{"compound": "InNi₂Sb", "space_group": "Pmn2₁, No. 31", "system": "uniaxially strained by -3% along [001]", "method": "LDA", "calculated E_gap [eV]": 0.0}
{"compound": "monoclinic Ga2S3", "space_group": "Cc", "observed": "band gap 3.4 eV", "method": "HSE06@PBE", "calculated E_gap [eV]": 2.7}
{"compound": "SrHF", "space_group": "F4̄3m, No. 216", "system": "(001) in-plane biaxial strain of -0.75%", "method": "LDA", "calculated E_gap [eV]": 4.2}
{"compound": "NiFeB", "space_group": "Amm2, No. 38", "method": "PBE", "calculated E_gap [eV]": 0.0}
{"compound": "ScI₃O₉", "space_group": "P6₃, No. 173", "observed": "band gap 4.52 eV (UV-vis-NIR optical absorption edge)", "method": "HSE03", "calculated E_gap [eV]": 4.4}
{"compound": "ordered GaP₀.₅Sb₀.₅", "space_group": "P4̄m2, No. 115", "system": "(001) in-plane biaxial strain of +1.5%", "method": "PBE0", "calculated E_gap [eV]": 1.5}
{"compound": "ordered LiTa₀.₅Nb₀.₅O₃", "space_group": "Amm2, No. 38", "system": "(100) in-plane biaxial strain of +4.5%", "method": "GW (G0W0 from PBEsol)", "calculated E_gap [eV]": 5.9}
{"compound": "WTaN₂", "space_group": "Pmm2, No. 25", "system": "+1% biaxial strain parallel to (010), zero out-of-plane strain", "method": "PBE", "calculated E_gap [eV]": 0.0}
{"compound": "RuTiSi", "space_group": "Pnma, No. 62", "method": "PW91", "calculated E_gap [eV]": 0.0}
{"compound": "B₂NP", "space_group": "P6̄m2, No. 187", "method": "HSE06", "calculated E_gap [eV]": 0.0}
{"compound": "GeZn₂O₃", "space_group": "P3m1, No. 156", "method": "PBE", "calculated E_gap [eV]": 0.6}
{"compound": "ReMo₃S₈", "space_group": "Pmm2, No. 25", "system": "(010) in-plane biaxial strain of -1.5%", "method": "PBE+D3(BJ)", "calculated E_gap [eV]": 0.0}
{"compound": "Fe₂BiTiO₆", "space_group": "R3, No. 146", "method": "revTPSS", "calculated E_gap [eV]": 0.0}
{"compound": "epsilon-SnCu₃", "space_group": "Pmmn, No. 59", "system": "uniaxially strained by -2% along [001]", "observed": "unstrained SnCu3 (phase not stated): band gap 0 eV (a metal, no gap)", "method": "PBEsol", "calculated E_gap [eV]": 0.0}
{"compound": "ordered AgGa₀.₅Al₁.₅", "space_group": "Pmmm, No. 47", "system": "pressure: 3 GPa", "method": "revPBE", "calculated E_gap [eV]": 0.0}
{"compound": "ordered Ta₀.₅Nb₀.₅MoC", "space_group": "P3m1, No. 156", "system": "P3m1 chemical order, 30% hetero-pairs", "method": "AM05", "calculated E_gap [eV]": 0.0}
{"compound": "MgTe", "space_group": "P6₃/mmc, No. 194", "system": "pressure: 4 GPa", "observed": "MgTe (phase not stated) at ambient pressure: band gap 3.5 eV (approximate value)", "method": "HSE06@PBE", "calculated E_gap [eV]": 1.3}
{"compound": "ordered WS₁.₅Se₀.₅", "system": "2D sheet", "method": "GFN1-xTB (tight binding)", "calculated E_gap [eV]": 2.1}
{"compound": "LiZnP", "space_group": "F-43m", "system": "+2.25% uniaxial strain along [110]", "observed": "unstrained LiZnP (half-Heusler, F-43m): band gap 2.04 eV", "method": "HSE06@PBE", "calculated E_gap [eV]": 1.8}
{"compound": "CoPdGe₄", "space_group": "R3̄m, No. 166", "system": "pressure: 10 GPa", "method": "LAK", "calculated E_gap [eV]": 0.0}
{"compound": "AlTi₂La₃O₉", "space_group": "P3̄m1, No. 164", "system": "+4.5% shear, axes [0001] and [112̄0]", "method": "PBE", "calculated E_gap [eV]": 0.0}
{"compound": "Ni₃Y₂LuSb₃", "space_group": "P3m1, No. 156", "method": "PBE", "calculated E_gap [eV]": 0.2}
{"compound": "BiSbTe₃", "space_group": "R3m, No. 160", "method": "B3PW91", "calculated E_gap [eV]": 0.6}
{"compound": "MnHI", "space_group": "P63/mmc", "method": "BLYP", "calculated E_gap [eV]": 0.0}